Computed values

Formula	Symmetry	System	Theory	Remark	Result	experiment
Re₂Zn	I4/mmm	-	SCAN	-	density of states within about 0.2 eV of the Fermi level 0.355 states/eV per atom; mean Fermi velocity 5.300 10⁵ m/s	-
MnAl	Pm3̄m	-	PET-OMat-S (machine-learned potential)	not the ground state	formation energy -0.27 eV per atom	MnAl (phase not stated): formation enthalpy -43.4 kJ/mol
FeInO₃	R32	-	DFT-PBE	not the ground state; doubtful: it includes the strain energy of another functional's geometry	formation energy -1.33 eV per atom	-
Cr₃AlB₆O₁₅	R3	-	PBE+U	-	formation energy -2.75 eV per atom	-
rhombohedral Sb	R3̄m	-1% uniaxial deformation along [112̄0]	MS2	-	volume 29.2 Å³ per atom	unstrained Sb (R-3m): volume 30.20 Å³/atom (diffraction)
AuBiS₂	P6̄m2	-	DFT-r2SCAN	-	electron effective mass 0.41 electron masses	-
TiWN₂	P3̄m1	at 15 GPa	DFT-PBE	-	density of states within about 0.2 eV of the Fermi level 0.198 states/eV per atom	-
Cs₂TaNbO₆	Fm3̄m	-	MACE-MPA-0 (machine-learned potential)	without LO-TO splitting	highest zone-center phonon 735 cm⁻¹	-
Ge2VSbTe5	P3m1	+1% uniaxial strain along [11-20], other dimensions held	rev-vdW-DF2	-	mean distance to the nearest neighbour 2.873 Å; shortest distance from Ge to its first shell of neighbours 2.882 Å; longest distance from Ge to its first shell of neighbours 3.103 Å	-
Ga₄N	Pm3̄m	-	DFT-PBEsol	-	density of states within about 0.2 eV of the Fermi level 0.482 states/eV per atom	-
Na₂LiAg₂F₅	Imm2	at 3 GPa	HSE06@PBE	-	calculated smallest direct gap 3.289 eV	-
Ag₃Cu₄Al₃	P3m1	-	PET-MAD-S 1.6 (machine-learned potential)	-	shear modulus (Hill average) 42.65 GPa; Young's modulus (Hill average) 113.0 GPa; elastic constant C11 165.3 GPa; elastic constant C12 83.92 GPa; elastic constant C13 71.47 GPa; elastic constant C33 181.2 GPa	-
perovskite LaTiO₃	Pnma	(001) in-plane biaxial strain of +0.75%	DFT-PBEsol	-	energy relative to the unstrained cell 0.933 meV/atom; mean in-plane stress, positive in tension 1.871 GPa	-
B1 HgS	-	with the lattice vectors of CdS	DFT-PBE	-	bulk modulus 81 GPa	HgS (P3221): bulk modulus 19.4 GPa (powder, high-pressure X-ray diffraction to 20 GPa)
VMn₃N	Pm3̄m	-	DFT-PBE	doubtful	density of states within about 0.2 eV of the Fermi level 0.658 states/eV per atom	-
ordered Hf₀.₅Ti₀.₅O₂	I4̄m2	(100) in-plane biaxial strain of -1%	DFT-PBE	-	volume 12.8 Å³ per atom	-
BSb	F4̄3m	-	PW91	-	electron effective mass 0.33 electron masses	-
ordered Sc₀.₇₅Al₀.₂₅N	P4̄3m	-	PET-MAD-S 1.6 (machine-learned potential)	-	volume 13.4 Å³ per atom	-
WPdSi	Cm	on the lattice of WGeSi	DFT-r2SCAN	-	mean distance to the nearest neighbour 2.546 Å; mean distance from the Pd site to its 10 nearest neighbours 2.708 Å	-
LaAl4	I4/mmm	-	DFT-PBEsol	-	density of states within about 0.2 eV of the Fermi level 0.496 states/eV per atom	-
CdHgV₄O₈	F4̄3m	-	DFT (LDA)	not the ground state	magnetic moment 0.53 μB per atom	-
body-centered cubic V	-	-	DFT-PBEsol	-	elastic constant C44 21.56 GPa	C44 43.4 GPa (bcc, 298 K)
GaAl2	P-3m1	-	DFT-PBE	-	lowest optical phonon at the zone centre (negative if imaginary) 63.12 cm⁻¹	-
Co3Ga3Al4	Im-3m	-	DFT-PBE	-	volume 15.0 Å³ per atom	-
Ni4CuAl5	P4/m	-	vdW-DF	-	volume 12.7 Å³ per atom	-
ordered Si₀.₅Ge₀.₂₅Sn₀.₂₅	P4̄m2	(001) in-plane biaxial strain of +2.4%, no out-of-plane cell relaxation	GFN1-xTB (tight binding)	without LO-TO splitting	highest zone-center phonon 331 cm⁻¹	-
Mo₃ReS₈	P6̄m2	(0001) in-plane biaxial strain of +1.5%	PBE+D3(BJ)	-	strain normal to the (0001) plane -0.634 %	-
CdHgSTe	Pmm2	(001) in-plane biaxial strain of +2%	PBE0	-	calculated smallest direct gap 1.273 eV	-
RbLaF₄	R3̄m	-	PBE0@PBE	doubtful: the result may have an error that comes from the set-up or the analysis	calculated smallest direct gap 11.63 eV	-
MnFe₂O₃	Cmmm	-	DFT-r2SCAN	-	largest spin moment on one atom 4.510 μB	-
SnSi5C6	P3m1	-2.4% biaxial strain in the (0001) plane	HSE06@PBE	-	calculated band gap 1.46 eV	-
Cs₄LiFeBr₈	P4/mmm	-	DFT-PBE	-	largest spin moment on one atom 2.606 μB	-